## BePdF₆ in R-3
PBE results
elastic Debye temperature: 455.7 K

## HfZrNi₂Sn₂ in R3m, neutral Ni vacancy (next to 1 Hf, 4 Sn and 3 Zr), 24-atom cell
LDA results
mean outward shift of the defect site's first shell of neighbours: -0.044 Å
largest shift of a host atom: 0.090 Å

## fluorite-type SrCl2 in Fm-3m, Hg substituting for Sr, 1 in 16
PBEsol results
substitution energy: 6.35 eV

## Al₂TaNbN₄O₂ in P1
PBEsol results
lattice constant a: 5.408 Å
lattice constant b: 5.798 Å
lattice constant c: 5.806 Å

## HfSiO4 in F-43m, (110) surface, 8.7 Å film
PBE results
mean distance to the nearest neighbour: 1.677 Å
distance between the film's outermost nuclei: 8.705 Å
shortest distance between two atoms: 1.552 Å

## CoAg(11-20) surface in R-3m, 9.5 Å film
PET-OMat-S (machine-learned potential) results
surface energy: 1.01 J/m2

## GaAlN2 in P3m1, Mn substituting for Al (site 2 of 3), 1 in 12
PBEsol results
net spin moment of the cell: 3.994 μB
largest spin moment on one atom: 3.436 μB

## ZnSiN₂(11-20) surface in R-3m, 8.5 Å film
PBE results
ionization potential: 5.33 eV

## HfTi₂Ta₂NbN₆ in Pmm2
PET-OMAD-S (machine-learned potential) results
formation energy: -1.56 eV/atom

## Fe₃CoPt₅Ni₃ in P2/m, neutral Pt on the Ni site (next to 1 Co, 4 Fe and 7 Pt), 24-atom cell
PBE results
density of states within about 0.4 eV of the Fermi level: 0.857 states/eV per atom
spin polarisation near the Fermi level: -41.68 %
net spin moment of the cell: 30.06 μB
largest spin moment on one atom: 3.155 μB

## NaCl-type YSb(001) surface, 15.3 Å film
PBE results
work function: 4.05 eV

## GaS, atomically thin sheet, under +1.2% of biaxial strain in its plane
PBE results
lattice constant a: 3.680 Å
height between the outermost atoms: 4.626 Å

## ordered MoSe₁.₅Te₀.₅ in P3m1
B3LYP results
theoretical widest gap near the Fermi level: 1.520 eV
theoretical gap between filled and empty levels: 1.520 eV
experiment: MoSe1.5Te0.5 (alloy, P63/mmc): optical gap 1.42 eV (1 layer, photoluminescence peak)

## InAlS₃ in R3c
PET-MAD-S 1.6 (machine-learned potential) results
shear modulus (Hill average): 41.91 GPa
Young's modulus (Hill average): 108.6 GPa
elastic constant C11: 159.3 GPa
elastic constant C12: 69.86 GPa
elastic constant C13: 49.89 GPa
elastic constant C33: 142.6 GPa

## PtFe, slab model of the (110) surface, about 8 Å thick, with Ru for the outermost Fe
r²SCAN results
remark: doubtful
work function: 5.13 eV

## B₆P₅N in Cm, Si replacing B (site 4 of 4), 1 in 24
r²SCAN results
lattice constant a: 5.408 Å
lattice constant b: 9.377 Å
lattice constant c: 5.397 Å
mean distance from the doped site to its nearest neighbour: 1.834 Å
change in volume per atom: 1.846 %

## hcp Cu, neutral B interstitial, 36-atom cell, from the pure elements
PET-OMat-S (machine-learned potential) results
formation energy: 1.48 eV

## Hg₂ZnTeS₂(100) surface in Imm2, 6.4 Å film
PBE results
electron affinity: 4.39 eV

## Ra in Im-3m, (110) surface, 7.2 Å film
r²SCAN results
density of states within about 0.2 eV of the Fermi level: 1.202 states/eV per atom

## hexagonal WO3 in P6/mmm, (11-20) surface, 12.4 Å film
PBE results
ionization potential: 6.21 eV

## AgSrN in P4₂/mmc, S replacing N, 1 in 8
PBE results
lattice constant a: 4.171 Å
lattice constant c: 7.306 Å
mean distance from the doped site to its 2 nearest neighbours: 2.307 Å
change in volume per atom: 4.862 %

## Ag₃AuCd₄Sb₄ in P-43m
LDA results
remark: doubtful: it includes the strain energy of another functional's geometry
energy of mixing from AuCdSb and AgCdSb in the F-43m structure: 0.601 meV/atom

## ordered Sn₀.₂₅Ge₀.₇₅Sb in P-3m1
PBE results
remark: doubtful: the cell and its end members may not have kept one structure
energy of mixing from GeSb and SnSb in the P63/mmc structure: 4.880 meV/atom

## ordered Mg₀.₇₅Zn₀.₂₅O in R-3m, F replacing O (next to 3 Mg and 3 Zn), 1 in 16
PBEsol results
substitution energy: 1.35 eV

## Na₃LiNb₄O₁₂ in R3
SevenNet-l3i5 (machine-learned potential) results
shear modulus (Hill average): 26.16 GPa
Young's modulus (Hill average): 71.40 GPa
highest zone-centre vibration of the computed cell: 873.4 cm⁻¹
energy of mixing from LiNbO3 and NaNbO3 in the R3c structure: 10.15 meV/atom
Poisson's ratio (Hill average): 0.365
longitudinal speed of sound in a polycrystal: 5.343 km/s

## ZrP₂ in Pnma, Nb replacing Zr, 1 in 8
PBE results
substitution energy: 1.39 eV

## GeBiSbTe₄ in P2₁/m, atomically thin sheet, 1 layer
rev-vdW-DF2 results
formation energy: -0.10 eV/atom

## Li₂TaNbO₆ in R3
PBEsol results
lattice constant a: 5.138 Å
lattice constant c: 13.79 Å

## TiSi in Cmmm
WC results
remark: doubtful
mean Fermi velocity: 4.147 10⁵ m/s

## CoNiAlAs(010) surface in Pmc2₁, 5.7 Å film
LDA results
surface energy: 2.42 J/m2

## BiPd in P6₃/mmc
PBEsol results
volume: 22.1 Å³/atom
experiment: volume 22.04 Å³/atom (diffraction)

## Ta₂O₅ in Cmmm, under -1% of biaxial strain in the (001) plane
HSE06@PBE results
theoretical widest gap near the Fermi level: 3.992 eV
theoretical gap between filled and empty levels: 3.992 eV
experiment: unstrained Ta2O5 (orthorhombic): band gap 4.1 eV